Relaxed structures from a DFT study of Fe on Ti's site in Pb2ZrTiO6 (R3m)

They can include metastable forms and reference structures, such as a clean host or a free molecule. Learned potentials proposed many of the starting structures, and made any amorphous part.

A periodic cell (1 Fe, 36 O, 12 Pb, 5 Ti and 6 Zr atoms, charge -4, net moment 4 μB), relaxed in HSE06 with forces of up to 0.12 eV/Å left:
60
Lattice="5.7339 -6.621 -4.7477 -2.867 8.2762 -4.7477 5.7339 6.621 4.7477" pbc="T T T"
Pb 2.913 1.731 -9.436
O 4.375 2.284 -7.674
Pb 2.926 4.899 -7.119
Fe 2.879 1.707 -6.262
O 4.327 0.575 -5.251
O 3.05 3.454 -5.3
O 7.086 5.647 -5.335
O 1.329 5.676 -5.295
O 4.232 5.937 -5.328
O 6.037 -1.601 -5.244
Pb 2.754 -1.368 -4.831
Pb 5.601 3.264 -4.764
Pb 0.017 3.319 -4.746
Zr 5.712 -0.056 -3.851
Zr 2.865 5.031 -3.868
Zr 8.579 4.958 -3.937
O 7.267 9.165 -2.953
O 7.369 -0.748 -2.855
O 5.651 1.747 -2.923
O 7.249 3.93 -2.876
O 1.467 3.95 -2.875
O 4.417 4.194 -2.925
O -1.249 4.287 -2.949
O 8.479 6.665 -2.931
O 4.342 8.898 -2.882
O 1.643 9.17 -2.864
O 4.282 -1.003 -2.818
O 2.746 6.726 -2.821
Pb 8.488 1.708 -2.421
Pb 2.807 1.755 -2.368
Pb -0.13 6.637 -2.37
Pb 5.827 6.836 -2.408
Ti 5.737 3.364 -1.555
Ti 2.885 -1.636 -1.492
Ti 8.617 -1.619 -1.477
Ti -0.044 3.302 -1.543
Ti 2.845 8.266 -1.487
O 7.106 2.201 -0.559
O 4.202 2.441 -0.58
O 9.923 2.554 -0.607
O 3.054 9.925 -0.604
O 4.226 12.504 -0.625
O 2.958 -0.071 -0.548
O 8.724 -0.061 -0.538
O 1.445 2.326 -0.524
O 5.844 4.921 -0.483
O 4.212 7.346 -0.547
O 7.033 7.378 -0.517
O 1.427 7.595 -0.526
Pb 5.794 0.134 -0.014
Pb 2.74 4.931 -0.032
Zr 8.598 1.752 0.848
Zr 2.919 1.678 0.872
Zr 5.671 6.609 0.869
O 5.607 8.36 1.827
O 2.691 3.391 1.885
O 8.427 3.407 1.899
O 4.291 5.572 1.933
O 7.292 5.834 1.875
Pb 5.784 3.408 2.287

A periodic cell (1 Fe, 36 O, 12 Pb, 5 Ti and 6 Zr atoms, net moment 2 μB), relaxed in HSE06:
60
Lattice="5.7339 -6.621 -4.7477 -2.867 8.2762 -4.7477 5.7339 6.621 4.7477" pbc="T T T"
O 4.206 2.428 -7.564
Pb 2.883 4.893 -7.142
Fe 2.87 1.655 -6.357
O 4.206 0.836 -5.374
O 2.824 3.231 -5.378
O 5.713 -1.645 -5.329
O 1.424 5.774 -5.324
O 4.315 5.759 -5.323
O 7.17 5.823 -5.311
Pb 2.886 -1.528 -4.774
Pb 0.088 3.286 -4.767
Pb 5.691 3.283 -4.76
Zr 5.753 -0.015 -3.859
Zr 8.611 4.948 -3.859
Zr 2.87 4.989 -3.853
O 7.246 -0.857 -2.868
O 4.198 -0.85 -2.879
O 5.71 1.747 -2.888
O 4.347 4.036 -2.881
O 1.363 4.057 -2.878
O 7.077 4.091 -2.871
O 2.857 6.706 -2.872
O 1.511 9.051 -2.881
O 4.226 9.052 -2.882
O 8.585 6.74 -2.836
O 7.265 9.028 -2.827
Pb 2.913 1.711 -2.449
Pb 8.64 1.654 -2.406
Pb -0.044 6.677 -2.405
Pb 5.824 6.69 -2.408
Ti 8.61 -1.664 -1.471
Ti 2.88 -1.65 -1.484
Ti 0.007 3.317 -1.484
Ti 5.75 3.319 -1.489
Ti 2.869 8.288 -1.475
O 2.843 -0.011 -0.556
O 8.612 -0.014 -0.566
O 1.413 2.487 -0.554
O 4.305 2.48 -0.56
O 7.153 2.463 -0.565
O 10.056 2.458 -0.563
O 5.721 4.959 -0.584
O 1.417 7.475 -0.576
O 4.286 7.465 -0.57
O 7.206 7.458 -0.585
O 2.861 9.94 -0.571
O 4.294 12.446 -0.56
Pb 5.754 0.035 0.014
Pb 2.901 4.968 0.007
Zr 2.869 1.654 0.88
Zr 8.616 1.681 0.888
Zr 5.752 6.636 0.871
O 2.864 3.411 1.866
O 8.598 3.396 1.895
O 4.232 5.748 1.863
O 7.233 5.725 1.871
O 5.72 8.371 1.875
O 4.37 10.711 1.89
Pb 5.774 3.357 2.338
Pb 5.751 6.612 4.71

A periodic cell (1 Fe, 36 O, 12 Pb, 5 Ti and 6 Zr atoms, net moment 4 μB), relaxed in HSE06 with forces of up to 0.18 eV/Å left:
60
Lattice="5.7339 -6.621 -4.7477 -2.867 8.2762 -4.7477 5.7339 6.621 4.7477" pbc="T T T"
O 4.252 2.441 -7.716
Fe 2.854 1.655 -6.312
O 4.188 0.882 -5.373
O 2.865 3.229 -5.375
O 5.713 -1.627 -5.346
O 1.442 5.775 -5.337
O 4.308 5.752 -5.33
O 7.166 5.805 -5.302
Pb 2.856 -1.575 -4.755
Pb 0.043 3.281 -4.753
Pb 5.711 3.306 -4.753
Zr 5.761 -0.018 -3.859
Zr 2.873 4.997 -3.857
Zr 8.608 4.965 -3.849
O 4.191 -0.86 -2.908
O 7.227 -0.865 -2.863
O 5.718 1.75 -2.901
O 4.35 4.047 -2.883
O 1.348 4.067 -2.911
O 7.077 4.104 -2.855
O 2.84 6.708 -2.868
O 4.249 9.037 -2.855
O 1.541 9.063 -2.895
O 8.585 6.757 -2.824
O 7.287 9.024 -2.802
Pb 2.936 1.715 -2.468
Pb 5.784 -3.362 -2.421
Pb 8.662 1.644 -2.393
Pb -0.022 6.693 -2.438
Pb 5.776 6.669 -2.376
Ti 2.892 -1.65 -1.486
Ti 8.625 -1.664 -1.468
Ti 0.012 3.328 -1.485
Ti 5.763 3.317 -1.49
Ti 2.858 8.294 -1.47
O 2.884 -0.007 -0.598
O 8.604 -0.017 -0.552
O 1.446 2.52 -0.599
O 4.321 2.456 -0.608
O 5.673 4.92 -0.551
O 1.376 7.491 -0.594
O 2.86 9.946 -0.552
O 7.167 2.462 -0.544
O 10.072 2.462 -0.538
O 4.215 7.433 -0.537
O 7.06 7.383 -0.546
O 4.307 12.446 -0.537
Pb 0.081 0.023 -0.036
Pb 5.776 0.03 0.006
Pb 2.909 4.981 0.001
Zr 2.911 1.68 0.853
Zr 8.625 1.662 0.899
Zr 5.742 6.631 0.899
O 2.872 3.42 1.859
O 8.6 3.391 1.89
O 4.188 5.74 1.888
O 7.215 5.693 1.889
O 5.684 8.373 1.891
O 4.364 10.71 1.891
Pb 5.783 3.364 2.355

A periodic cell (1 Fe, 36 O, 12 Pb, 5 Ti and 6 Zr atoms, charge +1, net moment 3 μB), relaxed in DD-RSH-CAM with forces of up to 0.11 eV/Å left:
60
Lattice="5.7339 -6.621 -4.7477 -2.867 8.2762 -4.7477 5.7339 6.621 4.7477" pbc="T T T"
O 4.208 2.415 -7.635
Fe 2.755 1.589 -6.449
O 5.73 -1.642 -5.334
O 4.265 0.795 -5.294
O 2.855 3.295 -5.294
O 1.436 5.782 -5.327
O 4.31 5.757 -5.316
O 7.151 5.761 -5.328
Pb 2.883 -1.671 -4.68
Pb -0.021 3.319 -4.691
Pb 5.788 3.351 -4.665
Zr 8.618 4.961 -3.881
Zr 5.83 -0.02 -3.824
Zr 2.891 5.053 -3.826
O 4.27 -0.918 -2.882
O 5.698 1.735 -2.886
O 1.35 4.119 -2.894
O 4.357 4.073 -2.879
O 7.062 4.063 -2.913
O 8.565 6.683 -2.924
O 7.204 9.047 -2.926
O 1.507 9.056 -2.884
O 4.203 9.057 -2.875
O 7.254 -0.939 -2.84
O 2.801 6.743 -2.834
Pb 5.736 -3.137 -2.438
Pb 2.931 1.697 -2.398
Pb 8.707 1.664 -2.394
Pb 0.139 6.602 -2.439
Pb 5.746 6.674 -2.365
Ti 8.622 -1.66 -1.472
Ti 2.873 -1.645 -1.472
Ti 0.026 3.327 -1.472
Ti 5.74 3.313 -1.48
Ti 2.865 8.295 -1.467
O 2.873 -0.015 -0.583
O 8.616 -0.009 -0.59
O 1.422 2.488 -0.58
O 4.309 2.464 -0.582
O 7.149 2.483 -0.585
O 10.041 2.504 -0.589
O 5.698 4.929 -0.563
O 7.071 7.412 -0.59
O 1.39 7.487 -0.568
O 4.25 7.464 -0.553
O 2.841 9.934 -0.583
O 4.318 12.402 -0.588
Pb 0.018 0.024 -0.036
Pb 5.709 0.113 0.01
Pb 2.987 4.933 0.024
Zr 2.84 1.65 0.915
Zr 8.582 1.661 0.872
Zr 5.781 6.64 0.886
O 8.6 3.429 1.831
O 4.39 10.685 1.843
O 2.884 3.408 1.864
O 4.229 5.738 1.878
O 7.275 5.737 1.874
O 5.716 8.383 1.879
Pb 5.732 3.337 2.339

A periodic cell (1 Fe, 36 O, 12 Pb, 5 Ti and 6 Zr atoms, charge -1, net moment 5 μB), relaxed in DD-RSH-CAM with forces of up to 0.10 eV/Å left:
60
Lattice="5.7339 -6.621 -4.7477 -2.867 8.2762 -4.7477 5.7339 6.621 4.7477" pbc="T T T"
O 4.275 2.444 -7.669
Pb 3.018 4.887 -7.124
Fe 2.841 1.651 -6.286
O 5.745 -1.671 -5.331
O 4.364 0.813 -5.311
O 2.995 3.379 -5.312
O 1.403 5.787 -5.295
O 7.164 5.808 -5.315
O 4.306 5.855 -5.324
Pb 5.558 3.21 -4.773
Pb -2.774 8.269 -4.721
Pb 2.978 8.277 -4.725
Zr 5.698 -0.024 -3.865
Zr 8.535 4.923 -3.885
Zr 2.851 4.979 -3.858
O 4.19 -0.901 -2.868
O 7.263 -0.841 -2.893
O 5.706 1.739 -2.898
O 1.391 4.03 -2.876
O 4.383 4.076 -2.883
O 2.899 6.728 -2.876
O 8.683 6.685 -2.911
O 4.288 9.015 -2.905
O 1.567 9.078 -2.862
O 7.265 9.063 -2.898
O 7.111 4.048 -2.826
Pb 8.522 1.633 -2.404
Pb 2.849 1.75 -2.385
Pb -0.196 6.594 -2.413
Pb 5.694 6.732 -2.365
Ti 8.639 -1.654 -1.489
Ti 2.921 -1.636 -1.475
Ti -0.012 3.307 -1.482
Ti 5.742 3.346 -1.501
Ti 2.814 8.27 -1.485
O 2.859 -0.009 -0.572
O 8.596 0.006 -0.602
O 7.121 2.442 -0.582
O 1.4 2.464 -0.589
O 4.272 2.495 -0.602
O 10.018 2.518 -0.59
O 5.724 4.924 -0.557
O 4.278 7.416 -0.582
O 7.112 7.405 -0.554
O 2.95 9.92 -0.576
O 4.312 12.428 -0.592
O 1.479 7.469 -0.538
Pb 2.858 5.015 0.022
Pb 8.546 5.03 0.028
Pb 5.692 9.971 0.023
Zr 2.951 1.662 0.881
Zr 8.651 1.678 0.867
Zr 5.728 6.662 0.882
O 4.417 10.77 1.842
O 2.79 3.402 1.877
O 8.522 3.407 1.862
O 4.21 5.708 1.86
O 7.212 5.731 1.867
O 5.678 8.391 1.871
Pb 5.893 3.39 2.34

A periodic cell (1 Fe, 36 O, 12 Pb, 5 Ti and 6 Zr atoms, charge -2, net moment 4 μB), relaxed in DD-RSH-CAM with forces of up to 0.23 eV/Å left:
60
Lattice="5.7339 -6.621 -4.7477 -2.867 8.2762 -4.7477 5.7339 6.621 4.7477" pbc="T T T"
Pb 2.879 1.639 -9.429
O 4.265 2.444 -7.699
Pb 2.88 4.866 -7.081
Fe 2.873 1.659 -6.28
O 7.156 5.765 -5.361
O 5.786 -1.699 -5.309
O 4.396 0.693 -5.268
O 2.903 3.493 -5.271
O 1.404 5.835 -5.289
O 4.316 5.864 -5.304
Pb 2.861 -1.457 -4.744
Pb 5.598 3.238 -4.734
Pb 0.086 3.321 -4.71
Pb 2.898 8.281 -4.71
Zr 8.586 4.89 -3.896
Zr 5.729 -0.022 -3.845
Zr 2.876 4.989 -3.838
O 8.58 6.64 -2.984
O 7.201 9.082 -2.953
O 4.203 -0.886 -2.865
O 7.3 -0.852 -2.881
O 5.726 1.739 -2.898
O 1.369 4.067 -2.871
O 4.381 4.066 -2.87
O 7.074 4.055 -2.875
O 2.864 6.769 -2.876
O 1.531 9.075 -2.892
O 4.24 9.053 -2.906
Pb 8.577 1.615 -2.392
Pb 2.869 1.706 -2.385
Pb -0.118 6.666 -2.351
Pb 5.884 6.772 -2.371
Ti 2.879 -1.652 -1.482
Ti 8.606 -1.657 -1.491
Ti -0.009 3.314 -1.481
Ti 5.745 3.35 -1.501
Ti 2.869 8.251 -1.492
O 2.867 0.007 -0.604
O 8.611 0.009 -0.615
O 1.437 2.475 -0.614
O 4.292 2.476 -0.619
O 7.142 2.452 -0.609
O 10.029 2.499 -0.602
O 4.271 7.442 -0.566
O 1.466 7.45 -0.569
O 2.894 9.923 -0.616
O 4.302 12.403 -0.601
O 5.711 4.909 -0.549
O 7.089 7.33 -0.513
Pb 2.862 4.986 0.031
Zr 2.9 1.667 0.864
Zr 8.589 1.73 0.86
Zr 5.731 6.637 0.894
O 2.828 3.41 1.854
O 8.586 3.419 1.891
O 4.212 5.709 1.862
O 7.236 5.732 1.875
O 5.713 8.382 1.867
O 4.411 10.722 1.856
Pb 5.775 3.343 2.362

A periodic cell (1 Fe, 36 O, 12 Pb, 5 Ti and 6 Zr atoms, charge -3, net moment 3 μB), relaxed in DD-RSH-CAM with forces of up to 0.13 eV/Å left:
60
Lattice="5.7339 -6.621 -4.7477 -2.867 8.2762 -4.7477 5.7339 6.621 4.7477" pbc="T T T"
O 4.206 2.49 -7.731
Pb 2.775 4.909 -7.082
Fe 2.935 1.63 -6.248
O 7.125 5.768 -5.37
O 5.728 -1.706 -5.327
O 4.49 0.82 -5.293
O 2.64 3.508 -5.28
O 4.298 5.8 -5.31
O 1.466 5.992 -5.217
Pb 0.269 3.165 -4.886
Pb 5.749 3.212 -4.724
Pb 2.813 8.268 -4.719
Pb 8.567 8.271 -4.693
Zr 5.724 -0.052 -3.862
Zr 8.66 4.873 -3.887
Zr 2.884 4.982 -3.823
O 8.411 6.63 -2.958
O 7.117 9.004 -2.966
O 4.211 -0.945 -2.903
O 7.279 -0.939 -2.895
O 5.698 1.693 -2.885
O 4.345 4.016 -2.886
O 7.047 4.025 -2.913
O 1.314 4.109 -2.87
O 1.476 9.055 -2.916
O 4.188 9.088 -2.862
O 2.849 6.757 -2.838
O 2.966 -3.362 -2.503
Pb 6.057 6.814 -2.517
Pb 2.989 1.61 -2.403
Pb 8.796 1.614 -2.426
Pb 2.682 11.548 -2.388
Pb 0.036 6.673 -2.328
Ti 2.847 -1.733 -1.458
Ti 8.557 -1.641 -1.483
Ti 0.052 3.283 -1.537
Ti 5.76 3.331 -1.514
Ti 2.939 8.23 -1.487
O 8.578 -0.028 -0.591
O 2.875 0.055 -0.644
O 7.127 2.443 -0.61
O 10.108 2.368 -0.585
O 1.481 2.535 -0.624
O 4.312 2.46 -0.628
O 1.461 7.413 -0.585
O 2.767 9.939 -0.609
O 5.732 4.898 -0.542
O 4.201 7.472 -0.472
O 6.927 7.553 -0.534
O 4.275 12.471 -0.476
Pb 8.653 4.921 -0.074
Pb 2.906 4.979 0.032
Zr 2.848 1.648 0.822
Zr 8.541 1.792 0.858
Zr 5.801 6.565 0.88
O 2.956 3.407 1.824
O 7.266 5.625 1.851
O 4.207 5.758 1.865
O 5.73 8.32 1.902
O 4.286 10.628 1.977

A periodic cell (1 Fe, 36 O, 12 Pb, 5 Ti and 6 Zr atoms, charge -4), relaxed in DD-RSH-CAM:
60
Lattice="5.7339 -6.621 -4.7477 -2.867 8.2762 -4.7477 5.7339 6.621 4.7477" pbc="T T T"
O 4.324 2.456 -7.777
Pb 2.945 4.404 -7.089
Fe 2.687 1.21 -5.655
O 4.59 0.914 -5.297
O 4.316 5.744 -5.302
O 7.199 5.793 -5.309
O 5.694 -1.752 -5.24
O 1.435 5.805 -5.206
O 2.804 3.281 -5.144
Pb 2.779 -1.451 -4.776
Pb 0.051 3.372 -4.828
Pb 5.666 3.153 -4.738
Pb 2.881 8.219 -4.699
Zr 5.767 -0.092 -3.878
Zr 2.867 4.934 -3.791
Zr 8.6 4.992 -3.841
O 7.186 9.08 -3.154
O 7.346 -0.902 -2.908
O 5.691 1.685 -2.906
O 7.15 3.9 -2.921
O 2.918 6.714 -2.887
O 1.477 8.97 -2.894
O 4.303 8.97 -2.901
O 4.162 -0.814 -2.838
O 1.343 4.095 -2.79
O 4.43 4.063 -2.841
Pb 2.892 1.332 -2.664
Pb 5.863 7.025 -2.745
O 8.518 6.51 -2.605
Pb 8.647 1.856 -2.494
Pb -0.226 7.027 -2.511
Ti 8.528 -1.686 -1.487
Ti 0.052 3.378 -1.509
Ti 5.746 3.363 -1.53
Ti 2.849 8.257 -1.453
Ti 2.902 -1.72 -1.413
O 6.509 7.862 -0.841
O 10.075 2.336 -0.655
O 7.164 2.378 -0.661
O 8.56 -0.114 -0.589
O 2.919 -0.048 -0.577
O 5.924 4.928 -0.582
O 1.456 7.393 -0.563
O 1.35 2.433 -0.518
O 4.446 2.559 -0.481
O 2.905 9.821 -0.538
O 4.082 7.28 -0.446
O 4.331 12.417 -0.426
Pb -0.006 0.273 -0.099
Pb 2.957 5.168 -0.028
Zr 2.963 1.771 0.741
Zr 5.825 6.694 0.735
Zr 8.541 1.844 0.796
O 4.344 5.609 1.787
O 2.881 3.355 1.912
O 5.844 8.314 1.85
O 4.318 10.568 1.91
O 7.157 5.58 2.007
O 8.642 3.294 2.112
Pb 5.68 3.664 2.322

A periodic cell (1 Fe, 36 O, 12 Pb, 5 Ti and 6 Zr atoms, charge -4, net moment 4 μB), relaxed in DD-RSH-CAM with forces of up to 0.16 eV/Å left:
60
Lattice="5.7339 -6.621 -4.7477 -2.867 8.2762 -4.7477 5.7339 6.621 4.7477" pbc="T T T"
O 4.336 2.326 -7.709
Pb 2.993 4.877 -7.035
Fe 2.776 1.659 -6.29
O 5.793 -1.752 -5.257
O 7.206 5.736 -5.336
O 4.337 5.795 -5.31
O 1.487 5.859 -5.253
O 4.397 0.739 -5.245
O 2.855 3.443 -5.22
Pb 2.83 -1.192 -4.86
Pb 0.062 3.302 -4.797
Pb 5.715 3.274 -4.673
Pb 2.859 8.204 -4.698
Zr 5.76 -0.048 -3.854
Zr 8.627 4.954 -3.875
Zr 2.861 4.909 -3.78
O 7.205 9.041 -3.085
O 7.312 -0.926 -2.883
O 4.16 -0.822 -2.85
O 5.747 1.695 -2.883
O 7.142 3.919 -2.923
O 2.905 6.71 -2.879
O 1.488 8.948 -2.914
O 4.314 8.954 -2.886
O 1.339 4.04 -2.821
O 4.454 4.096 -2.832
O 8.574 6.545 -2.778
Pb 2.814 1.317 -2.749
Pb 5.711 6.958 -2.595
Pb 8.648 1.885 -2.468
Pb -0.175 6.907 -2.45
Ti 8.619 -1.632 -1.496
Ti 0.036 3.346 -1.473
Ti 5.733 3.335 -1.469
Ti 2.835 8.241 -1.456
Ti 2.839 -1.736 -1.428
O 6.645 7.779 -0.778
O 8.628 -0.091 -0.597
O 2.881 -0.047 -0.607
O 7.191 2.421 -0.617
O 10.065 2.362 -0.615
O 5.842 4.921 -0.553
O 1.407 7.416 -0.571
O 1.328 2.393 -0.502
O 4.119 7.283 -0.503
O 2.885 9.803 -0.54
O 4.446 2.555 -0.424
O 4.415 12.312 -0.375
Pb -0.013 0.205 -0.069
Pb 2.938 5.067 0.004
Zr 2.909 1.689 0.756
Zr 8.587 1.813 0.834
Zr 5.85 6.632 0.804
O 4.279 5.543 1.823
O 2.809 3.318 1.885
O 5.79 8.287 1.877
O 4.322 10.531 1.914
O 8.635 3.326 2.057
O 7.009 5.463 2.18
Pb 5.684 3.569 2.272

A periodic cell (1 Fe, 36 O, 12 Pb, 5 Ti and 6 Zr atoms, net moment 2 μB), relaxed in DD-RSH-CAM with forces of up to 0.20 eV/Å left:
60
Lattice="5.7339 -6.621 -4.7477 -2.867 8.2762 -4.7477 5.7339 6.621 4.7477" pbc="T T T"
O 4.204 2.426 -7.581
Pb 2.88 4.894 -7.116
Fe 2.867 1.654 -6.359
O 4.213 0.832 -5.383
O 2.825 3.236 -5.386
O 5.715 -1.648 -5.335
O 1.424 5.776 -5.33
O 4.315 5.76 -5.33
O 7.169 5.821 -5.321
Pb 2.886 -1.528 -4.753
Pb 0.087 3.288 -4.747
Pb 5.69 3.282 -4.741
Pb 2.886 8.314 -4.714
Zr 8.611 4.942 -3.857
Zr 5.759 -0.018 -3.849
Zr 2.87 4.997 -3.843
O 4.198 -0.85 -2.885
O 7.251 -0.86 -2.873
O 5.711 1.747 -2.894
O 4.35 4.039 -2.888
O 1.363 4.059 -2.884
O 7.076 4.088 -2.878
O 2.858 6.712 -2.877
O 8.586 6.736 -2.851
O 1.513 9.052 -2.887
O 4.223 9.055 -2.888
O 7.262 9.031 -2.843
Pb 2.911 1.709 -2.422
Pb 8.64 1.654 -2.378
Pb -0.043 6.676 -2.378
Pb 5.821 6.689 -2.384
Ti 8.61 -1.666 -1.471
Ti 2.88 -1.65 -1.486
Ti 0.007 3.318 -1.486
Ti 5.75 3.321 -1.493
Ti 2.869 8.289 -1.476
O 2.846 -0.013 -0.565
O 8.611 -0.017 -0.575
O 1.414 2.489 -0.565
O 4.306 2.482 -0.572
O 7.151 2.464 -0.577
O 10.056 2.46 -0.574
O 5.723 4.956 -0.591
O 1.419 7.475 -0.582
O 4.286 7.466 -0.578
O 7.198 7.453 -0.597
O 2.862 9.937 -0.579
O 4.296 12.445 -0.571
Pb 0.014 -0.011 -0.02
Pb 2.903 4.967 0.027
Zr 2.871 1.655 0.883
Zr 8.612 1.686 0.891
Zr 5.748 6.635 0.88
O 2.863 3.412 1.86
O 8.597 3.4 1.887
O 4.228 5.745 1.858
O 7.237 5.727 1.863
O 5.722 8.373 1.868
O 4.374 10.711 1.883
Pb 5.772 3.355 2.367

A periodic cell (1 Fe, 36 O, 12 Pb, 5 Ti and 6 Zr atoms, net moment 4 μB), relaxed in DD-RSH-CAM with forces of up to 0.12 eV/Å left:
60
Lattice="5.7339 -6.621 -4.7477 -2.867 8.2762 -4.7477 5.7339 6.621 4.7477" pbc="T T T"
O 4.168 2.509 -7.657
Pb 2.904 4.896 -7.126
Fe 2.759 1.714 -6.362
O 5.722 -1.637 -5.324
O 4.258 0.819 -5.271
O 2.793 3.384 -5.308
O 1.39 5.832 -5.304
O 4.312 5.815 -5.309
O 7.152 5.773 -5.337
Pb 5.736 -6.602 -4.743
Pb 2.903 -1.673 -4.683
Pb 0.076 3.31 -4.734
Pb 5.847 3.319 -4.719
Pb 2.826 8.233 -4.715
Zr 2.921 4.921 -3.883
Zr 8.642 4.994 -3.851
Zr 5.822 -0.057 -3.818
O 4.229 -0.869 -2.867
O 5.706 1.731 -2.91
O 4.385 4.066 -2.865
O 7.08 4.071 -2.911
O 1.319 4.151 -2.873
O 2.753 6.709 -2.883
O 8.526 6.727 -2.898
O 1.485 9.04 -2.886
O 4.193 9.024 -2.874
O 7.188 9.083 -2.92
O 7.298 -0.89 -2.847
Pb 0.257 6.557 -2.451
Pb 2.956 1.632 -2.388
Pb 8.706 1.706 -2.411
Pb 5.792 6.646 -2.375
Ti 2.881 -1.653 -1.48
Ti 8.606 -1.64 -1.482
Ti 0.02 3.323 -1.476
Ti 5.746 3.311 -1.491
Ti 2.882 8.291 -1.477
O 2.857 0.002 -0.586
O 8.631 0.002 -0.586
O 1.422 2.499 -0.591
O 4.312 2.478 -0.593
O 7.169 2.498 -0.604
O 10.034 2.512 -0.579
O 5.715 4.935 -0.577
O 4.23 7.429 -0.564
O 1.413 7.453 -0.573
O 7.045 7.464 -0.586
O 2.817 9.919 -0.58
O 4.29 12.419 -0.587
Pb 2.987 4.952 0.022
Zr 2.856 1.658 0.89
Zr 8.545 1.654 0.863
Zr 5.773 6.645 0.884
O 8.583 3.421 1.84
O 2.878 3.401 1.871
O 4.244 5.715 1.87
O 7.261 5.749 1.863
O 5.711 8.388 1.88
O 4.362 10.69 1.879
Pb 5.705 3.361 2.362

A periodic cell (36 O, 12 Pb, 6 Ti and 6 Zr atoms), relaxed in HSE06 with forces of up to 0.14 eV/Å left:
60
Lattice="5.7339 -6.621 -4.7477 -2.867 8.2762 -4.7477 5.7339 6.621 4.7477" pbc="T T T"
O 4.233 2.409 -7.627
Ti 2.869 1.656 -6.229
O 5.786 -1.663 -5.337
O 4.281 0.791 -5.322
O 2.91 3.298 -5.332
O 1.4 5.758 -5.308
O 4.29 5.81 -5.33
O 7.142 5.771 -5.312
Pb 0.014 3.346 -4.74
Pb 5.747 3.311 -4.735
Pb -2.831 8.268 -4.744
Zr 5.699 -0.012 -3.866
Zr 2.885 4.977 -3.864
Zr 8.603 4.966 -3.86
O 4.223 -0.932 -2.862
O 7.255 -0.849 -2.881
O 5.741 1.728 -2.885
O 1.404 4.034 -2.886
O 7.135 4.021 -2.872
O 4.409 4.088 -2.878
O 2.85 6.71 -2.876
O 8.592 6.713 -2.878
O 4.268 8.986 -2.879
O 7.249 9.046 -2.869
O 1.552 9.08 -2.873
Pb 5.806 -3.301 -2.414
Pb 2.805 1.722 -2.419
Pb 8.456 1.67 -2.43
Pb -0.008 6.589 -2.407
Pb 5.708 6.747 -2.418
Ti 2.894 -1.646 -1.48
Ti 8.622 -1.649 -1.481
Ti -0.028 3.291 -1.471
Ti 5.704 3.339 -1.472
Ti 2.85 8.288 -1.476
O 2.872 -0.011 -0.567
O 8.603 -0.014 -0.575
O 7.137 2.437 -0.572
O 1.412 2.456 -0.572
O 4.287 2.505 -0.573
O 10.029 2.51 -0.556
O 5.776 4.943 -0.557
O 4.285 7.421 -0.574
O 1.438 7.469 -0.566
O 7.168 7.465 -0.567
O 2.901 9.92 -0.574
O 4.284 12.443 -0.579
Pb 5.77 0.028 0.006
Pb 2.826 4.968 0.009
Pb 8.539 4.985 0.01
Zr 2.886 1.643 0.891
Zr 8.622 1.668 0.882
Zr 5.703 6.641 0.888
O 2.79 3.399 1.869
O 8.519 3.402 1.875
O 4.232 5.684 1.88
O 7.24 5.766 1.866
O 5.724 8.374 1.878
O 4.424 10.757 1.866
Pb 5.785 3.369 2.334

A periodic cell (36 O, 12 Pb, 6 Ti and 6 Zr atoms), relaxed in DD-RSH-CAM with forces of up to 0.12 eV/Å left:
60
Lattice="5.7339 -6.621 -4.7477 -2.867 8.2762 -4.7477 5.7339 6.621 4.7477" pbc="T T T"
O 4.201 2.45 -7.638
Ti 2.862 1.661 -6.235
O 5.768 -1.66 -5.346
O 4.29 0.822 -5.338
O 2.868 3.3 -5.341
O 1.406 5.795 -5.321
O 4.297 5.787 -5.345
O 7.144 5.801 -5.324
Pb 0.028 3.34 -4.721
Pb 5.748 3.318 -4.72
Pb -2.837 8.261 -4.727
Zr 5.684 -0.005 -3.863
Zr 2.885 4.987 -3.862
Zr 8.605 4.961 -3.859
O 4.185 -0.885 -2.872
O 7.222 -0.876 -2.892
O 5.768 1.737 -2.894
O 1.377 4.082 -2.902
O 4.395 4.076 -2.885
O 7.11 4.059 -2.882
O 2.878 6.724 -2.886
O 8.617 6.717 -2.892
O 4.231 9.038 -2.895
O 7.221 9.017 -2.875
O 1.523 9.057 -2.88
Pb 5.815 -3.304 -2.392
Pb 2.785 1.694 -2.395
Pb 8.45 1.667 -2.406
Pb -0.002 6.594 -2.386
Pb 5.717 6.739 -2.397
Ti 2.889 -1.65 -1.484
Ti 8.619 -1.643 -1.49
Ti -0.041 3.296 -1.48
Ti 5.692 3.342 -1.478
Ti 2.848 8.287 -1.484
O 2.828 -0.004 -0.583
O 8.558 -0.01 -0.588
O 1.426 2.499 -0.589
O 4.298 2.487 -0.582
O 7.142 2.47 -0.585
O 10.04 2.488 -0.566
O 5.747 4.953 -0.57
O 7.182 7.445 -0.581
O 1.449 7.453 -0.581
O 4.298 7.46 -0.59
O 2.864 9.927 -0.588
O 4.291 12.428 -0.591
Pb 5.769 0.04 0.023
Pb 2.779 4.951 0.016
Pb 8.51 4.997 0.026
Zr 2.877 1.644 0.887
Zr 8.618 1.676 0.885
Zr 5.674 6.634 0.89
O 2.809 3.406 1.855
O 8.543 3.411 1.869
O 4.192 5.725 1.879
O 7.21 5.749 1.851
O 5.76 8.38 1.865
O 4.403 10.726 1.867
Pb 5.782 3.35 2.359
